DFT results

Task: estimate the DFT (PBE) result for the (11-20) surface of In2CS (P3m1) (5.7 Å film).
Answer: E_vac − E_VBM 4.6 eV

Experimentally, TiO2 (P42/mnm) has an ionisation energy of 7.36 eV (single crystal, (001) face, photoelectron spectroscopy).
Q: What does DFT (PBE) give for baddeleyite-type titania(001) surface (No. 14) (7.4 Å film)?
A: The E_vac − E_VBM is 7.8 eV.

Q: What does WC give for wurtzite magnesium sulphide(10-10) surface (No. 186) (3.5 Å film)?
A: The E_vac − E_VBM is 6.4 eV.

In experiments on SiO2 (amorphous), the ionisation energy is 9.4 eV.
Q: What does HSE06@PBE give for rutile-type silicon dioxide(110) surface (8.9 Å film)?
A: The E_vac − E_VBM is 9.1 eV.

Task: estimate the PW91 result for a (100) slab of pyrolusite (manganese(IV) oxide) (4.5 Å film) (remark: not the ground state).
Answer: E_vac − E_VBM 6.6 eV

Task: estimate the DFT (PBEsol) result for the (001) surface of rock-salt SrS (Fm-3m) (17.9 Å film).
Answer: E_vac − E_VBM 4.6 eV

Task: estimate the DFT (PBE) result for ScInGa2O6(10-10) surface (No. 164) (5.7 Å film).
Answer: E_vac − E_VBM 6.8 eV

Q: What does DFT (LDA) give for an atomically thin sheet of InGaSe2 (No. 156) (2 layers) (remark: doubtful)?
A: The E_vac − E_VBM is 5.9 eV.